Computed values

Y2InN3 in P-3m1, at 15 GPa / PBE+D3(BJ)-ATM (remark: without LO-TO splitting) / highest optical phonon frequency at Γ: 611 cm-1
CsCu2Cl3 in Cmcm, +0.8% biaxial strain in the (001) plane / PET-OMat-S+D3(BJ) (machine-learned potential) / volume per atom: 25.5 Å^3/atom; vs lab value: unstrained CsCu2Cl3 (Cmcm): volume 26.32 Å³/atom (diffraction)
rhombohedral BiGaAsSb in R3m / MACE-MPA-0 (machine-learned potential) (remark: without LO-TO splitting) / highest optical phonon frequency at Γ: 126 cm-1
1T-HfSe2 in P-3m1 / rev-vdW-DF2 / computed minimum direct energy gap: 1.498 eV; vs lab value: smallest direct gap 2.02 eV (1T, reflectivity)
hexagonal Mg<sub>7</sub>Li in P-6m2 / DFT (PBEsol) / density: 1.671 g cm⁻³ / ⟨d<sub>NN</sub>⟩: 3.115 angstrom / a-axis length: 6.339 angstrom / cell length c: 5.056 angstrom / ⟨d⟩ from the Li site to its 12 NNs: 3.138 angstrom
orthorhombic ZrAl<sub>2</sub>Sn in Pmm2 / PET-OMat-S (machine-learned potential) / Voigt–Reuss–Hill shear modulus: 42.58 GPa / Young's modulus (Voigt–Reuss–Hill average): 108.3 GPa / polycrystalline Poisson's ratio ν (Hill average): 0.272 / isotropic aggregate V<sub>P</sub>: 5.027 km s⁻¹ / transverse wave speed c<sub>T</sub> in a polycrystalline solid: 2.814 km s⁻¹ / θ<sub>D</sub>^el: 341.4 K
orthorhombic Hf<sub>2</sub>NTe in Pmm2 / MS2 / volume per atom: 17.3 Å^3/atom
trigonal ordered Cd<sub>0.5</sub>Hg<sub>0.5</sub>S<sub>0.5</sub>Te<sub>0.5</sub> in P3m1 / Stillinger-Weber (force field) / elastic stiffness constant C<sub>44</sub>: 19.69 GPa / polycrystalline Poisson's ratio ν (Hill average): 0.322 / isotropic aggregate V<sub>P</sub>: 3.415 km s⁻¹ / transverse wave speed c<sub>T</sub> in a polycrystalline solid: 1.751 km s⁻¹ / θ<sub>D</sub>^el: 189.8 K
cubic ordered Sn<sub>0.5</sub>Si<sub>0.5</sub>O<sub>2</sub> in F-43m, in the TiSiO<sub>4</sub> lattice / DFT (PBEsol) / ⟨d<sub>NN</sub>⟩: 1.620 angstrom / ⟨d⟩ from the Sn site to its 4 NNs: 1.850 angstrom
monoclinic Hg<sub>3</sub>S<sub>2</sub>Se in Cm / MACE-MPA-0 (machine-learned potential) (remark: without LO-TO splitting) / highest optical phonon frequency at Γ: 248 cm-1
Hg2NaAlAs2 in Ibam, on the lattice of K2NaAlAs2 / PBE+D3 / electronic density of states near the Fermi level (within about 0.4 eV): 0.368 states/eV per atom
tetragonal lead titanate / DFT-LDA / volume per atom: 12.1 Å^3/atom; vs lab value: volume 12.68 Å³/atom (298 K, diffraction)